PBEsol gives RuMgP$_{2}$ [R3m] a ρ of 3.846 g/cm³, an average distance from each atom to its closest neighbor of 2.301 Å, a unit-cell parameter a of 3.774 Å, a c of 19.67 Å and an average nearest-neighbor distance at the 4-coordinate Mg site of 2.533 Å.

PBE+U gives Ni$_{2}$Gd$_{2}$Mg [P4/mbm] a net spin moment of 2.94 μ_B/atom.

PBEsol gives CoGe$_{2}$ [Cmce] (under biaxial strain of -0.5% in the (001) plane) a mean atomic volume of 13.9 A^3/atom.

PBE+U predicts that CoSr$_{3}$Si$_{2}$O$_{8}$ [C2/c] has a highest spin moment of any atom of 2.760 μ_B.

PBE gives ordered Hf$_{0.5}$Zr$_{0.5}$O$_{2}$ [Pc] a hole effective mass (harmonic mean over directions) of 1.905 mₑ.

Measurements on AlSb (F-43m) find a band gap of 1.6 eV (zincblende, 0 K). GW (G₀W₀@PBE) predicts that AlSb has a calculated energy gap of 1.65 eV.

PET-MAD-S 1.6 (machine-learned potential) predicts that BiHgCa [F$\bar{4}$3m] has a longitudinal sound velocity v$_{l}$ (polycrystalline) of 2.540 km/s, a S-wave velocity of the polycrystalline material of 0.562 km/s and a θ$_{D}$ from elastic constants of 61.09 K.

PBEsol predicts that a two-dimensional crystal of FeMnBr$_{4}$ (uniaxial strain ε$_{yy}$ = +4%, y in-plane and ⊥ shortest lattice vector) has a unit-cell parameter a of 3.679 Å, a b of 6.736 Å, an average distance from each atom to its closest neighbor of 2.611 Å, a thickness excluding van der Waals radii of 2.948 Å, a shortest Br–neighbor distance in the first coordination shell of 2.587 Å and a maximum first-shell bond length around bromine of 2.706 Å.

In experiments on SnMgO3 (R-3), a = 5.25, c = 14.09 Å (ilmenite, X-ray diffraction). PBE predicts that ilmenite-type SnMgO$_{3}$ has a ρ of 5.417 g/cm³, an average distance from each atom to its closest neighbor of 2.063 Å, a unit-cell parameter a of 5.329 Å, a c of 14.28 Å and an average nearest-neighbor distance at the 3-coordinate Sn site of 2.058 Å.

Measurements on GaCuO2 (Pna21) find a band gap of 1.47 eV (powder, diffuse reflectance absorption edge). r2SCAN+D3(BJ) predicts that 2H delafossite GaCuO$_{2}$ has a calculated minimum direct energy gap of 1.881 eV.

SevenNet-l3i5 (machine-learned potential) predicts that W3CoGe2Si6 [C2/m] has an incompressibility of 220 GPa.

PBE gives GaNi$_{4}$Er$_{2}$Si$_{3}$ [P4mm] a unit-cell parameter a of 3.964 Å and a c of 9.624 Å.

PBE+D3(BJ) gives Ga$_{3}$InSe$_{2}$S$_{2}$ [P3m1] (under biaxial strain of +1% in the (0001) plane) an out-of-plane strain normal to (0001) of -0.588 %.

PBE predicts that NbCd$_{2}$C$_{2}$ [Imm2] has an electronic density of states near the Fermi level (within about 0.2 eV) of 0.492 states/eV per atom.

HSE06@PBE gives ordered Hf$_{0.75}$Zr$_{0.25}$O$_{2}$ [P$\bar{4}$2m] a calculated energy gap of 6.41 eV.

Experimentally, GaF3 (R-3c) has a volume of 11.77 Å³/atom (293 K, diffraction). PBEsol gives GaF3 [R-3c] a mean atomic volume of 11.8 A^3/atom.

PBE gives LaMnCrGe2 [I-4m2] (remark: not the ground state) a ρ of 6.889 g/cm³, an average distance from each atom to its closest neighbor of 2.627 Å, a unit-cell parameter a of 4.137 Å, a c of 11.02 Å and an average nearest-neighbor distance at the 4-coordinate Cr site of 2.473 Å.

EAM (force field) gives NiPtCo$_{6}$Fe$_{6}$ [P4mm] an arithmetic mean of the Voigt and Reuss shear moduli of 67.63 GPa, a VRH Young's modulus of 181.3 GPa, an elastic constant C$_{11}$ of 225.0 GPa, an elastic constant C$_{12}$ of 176.1 GPa, an elastic constant C$_{13}$ of 169.7 GPa and an elastic constant C$_{33}$ of 221.1 GPa.

PBEsol gives delafossite RhCuO$_{2}$ [R$\bar{3}$m] (uniaxial strain ε = +0.8% along [1$\bar{1}$00]) (remark: doubtful) a CBM effective mass of 0.53 mₑ.

HSE06@PBE predicts that KNO$_{3}$-IV (under biaxial strain of +1% in the (001) plane) has a calculated energy gap of 5.01 eV.

PET-MAD-S 1.6 (machine-learned potential) predicts that SnSi$_{2}$ [I4/mmm] has a mean atomic volume of 20.0 A^3/atom.

PBE gives LiCsClBr [R3m] a CBM effective mass of 0.41 mₑ.

PBEsol predicts that MoTiN$_{2}$ [P$\bar{6}$m2] (external pressure of 4 GPa) has a mean atomic volume of 9.4 A^3/atom.

GFN1-xTB (tight binding) gives ordered Hf$_{0.25}$Ti$_{0.75}$O$_{2}$ [C222] (uniaxial strain ε = +2.4% along [010]) (remark: doubtful) a hole effective mass (harmonic mean over directions) of 3.893 mₑ.

PBE gives VTaS$_{2}$ [R$\bar{3}$m] (remark: doubtful) a net spin moment of 0.16 μ_B/atom.

Experiment gives unstrained LiC (Immm) a volume of 11.99 Å³/atom (diffraction). MACE-MPA-0 (machine-learned potential) predicts that LiC [Immm] (under biaxial strain of +2% in the (001) plane) has a mean atomic volume of 12.0 A^3/atom.

In experiments on ZrC (Fm-3m), the formation enthalpy is -44.1 kcal/mol (298 K). PBE predicts that cubic ZrC has a ΔH$_{f}$ of -0.94 eV atom⁻¹.

In the lab, FeNi (P4/mmm) shows a volume of 11.49 Å³/atom (diffraction). r²SCAN gives FeNi [Pm$\bar{3}$m] a mean atomic volume of 11.4 A^3/atom.

Experiment gives SnPd3 (Pm-3m) a volume of 15.71 Å³/atom (diffraction). PBE gives SnPd$_{3}$ [P$\bar{6}$m2] a mean atomic volume of 17.7 A^3/atom.

PET-OMat-S (machine-learned potential) predicts that ceria (CeO$_{2}$) (uniaxial strain ε = +2% along [110]) has a lowest zone-center optical phonon frequency (negative if imaginary) of 248.3 cm-1.

MACE-MPA-0 (machine-learned potential) predicts that BiNiSc [F$\bar{4}$3m] (using the ScNiSb cell parameters) has a lowest zone-center optical phonon frequency (negative if imaginary) of 191.5 cm-1.

As measured, Co (P63/mmc) has a = 2.5, c = 4.06 Å (hcp) and a density of 8.85 g/cm³ (α, hexagonal, 293 K). PBE gives hcp Co a unit-cell parameter a of 2.493 Å, a c of 4.024 Å, a ρ of 9.034 g/cm³ and an average distance from each atom to its closest neighbor of 2.474 Å.